{"compound": "Ga2Al2AsSb3", "space_group": "P3m1", "system": "+2% biaxial strain in the (11-20) plane, other dimensions held", "method": "PET-MAD-S 1.6 (machine-learned potential)", "remark": "without LO-TO splitting", "highest zone-center phonon [cm⁻¹]": 315}
{"compound": "Pb₃SnSeTe₃", "space_group": "P4/mmm, tetragonal", "system": "(001) biaxial strain, ε = +3%", "method": "DFT-LDA", "remark": "without LO-TO splitting", "highest zone-center phonon [cm⁻¹]": 126}
{"compound": "Ga5P3Sb2", "space_group": "I-4m2", "method": "r2SCAN meta-GGA", "remark": "without LO-TO splitting", "highest zone-center phonon [cm⁻¹]": 356}
{"compound": "PbGe", "space_group": "Cm, monoclinic", "system": "fixed SnGe cell", "method": "PET-MAD-S 1.6 (machine-learned potential)", "remark": "without LO-TO splitting", "highest zone-center phonon [cm⁻¹]": 227}
{"compound": "MnAg2SnTe4", "space_group": "I-42m", "method": "MACE-MPA-0 (machine-learned potential)", "remark": "without LO-TO splitting", "highest zone-center phonon [cm⁻¹]": 173}
{"compound": "LiAg₂La₃O₆", "space_group": "C2/m, monoclinic", "method": "GGA-PBEsol", "remark": "without LO-TO splitting", "highest zone-center phonon [cm⁻¹]": 603}
{"compound": "Ta2Pb", "space_group": "I4/mmm", "method": "HSEsol", "remark": "without LO-TO splitting", "highest zone-center phonon [cm⁻¹]": 169}
{"compound": "LaNiZnGa₂", "space_group": "I-4m2, tetragonal", "method": "GGA-PBEsol", "remark": "without LO-TO splitting", "highest zone-center phonon [cm⁻¹]": 232}
{"compound": "RhCuTe₄", "space_group": "P2/m, monoclinic", "system": "under 8 GPa pressure", "method": "HSE06 hybrid DFT", "remark": "without LO-TO splitting", "highest zone-center phonon [cm⁻¹]": 246}
{"compound": "Ru₇Pd", "space_group": "Im-3m, cubic", "system": "fixed Fe₇Pd cell", "method": "HSEsol", "remark": "without LO-TO splitting", "highest zone-center phonon [cm⁻¹]": 318}
{"compound": "Sn₄SSe₂Te", "space_group": "P2/m, monoclinic", "system": "fixed Pb₄SSe₂Te cell", "method": "SevenNet-0 (machine-learned potential)", "remark": "without LO-TO splitting", "highest zone-center phonon [cm⁻¹]": 165}
{"compound": "Rb3Ag3Sb2", "space_group": "R-3m", "system": "on the lattice of Cs3Ag3Sb2", "method": "r2SCAN meta-GGA", "remark": "without LO-TO splitting", "highest zone-center phonon [cm⁻¹]": 186}
{"compound": "CeTeH", "space_group": "P6₃/mmc, hexagonal", "method": "MACE-MPA-0 (machine-learned potential)", "remark": "without LO-TO splitting", "highest zone-center phonon [cm⁻¹]": 879}
{"compound": "VCo2Zn", "space_group": "P4/mmm", "system": "+3% shear strain between [110] and [001]", "method": "HSE06 hybrid DFT", "remark": "without LO-TO splitting", "highest zone-center phonon [cm⁻¹]": 283}
{"compound": "anatase (titanium dioxide)", "system": "+0.75% axial strain in the [100] direction", "method": "GGA-PBEsol", "remark": "without LO-TO splitting", "highest zone-center phonon [cm⁻¹]": 617, "experiment": "unstrained TiO2 (anatase, I41/amd): highest zone-centre phonon = 639 cm⁻¹ (powder, Raman)"}
{"compound": "Ti3CO8", "space_group": "P1", "method": "HISS", "remark": "without LO-TO splitting", "highest zone-center phonon [cm⁻¹]": 1190}